crystal & space group & case & experimental value & functional & remark & average volume per atom [Å³ per atom] \\
\hline
1T-TaSe$_2$ & - & - & TaSe2 (P63/mmc): volume 21.67 Å³/atom (diffraction) & PBE+D3(BJ) & - & 21.0 \\
SnSi2Ge3 & Cm & Cm order & - & PBEsol & - & 23.5 \\
Ni$_9$Ga$_3$C & P4/mmm & +0.75% (001) biaxial strain & - & PET-OMat-S (machine-learned potential) & - & 11.3 \\
In$_4$PAs$_3$ & Pmm2 & +1.2% (001) biaxial strain & - & PBE & - & 29.1 \\
SrCaH4 & Cmc21 & at 2 GPa & - & PBE & - & 13.7 \\
GeZnSn$_2$O$_6$ & R3 & - & - & SevenNet-0 (machine-learned potential) & doubtful: it relaxed to a cell whose proportions differ from the given one's by over 8% & 17.4 \\
MnZnOS & P3m1 & - & - & PBE & - & 16.8 \\
NaLaZr$_2$O$_6$ & Pmm2 & - & - & PBEsol & - & 13.9 \\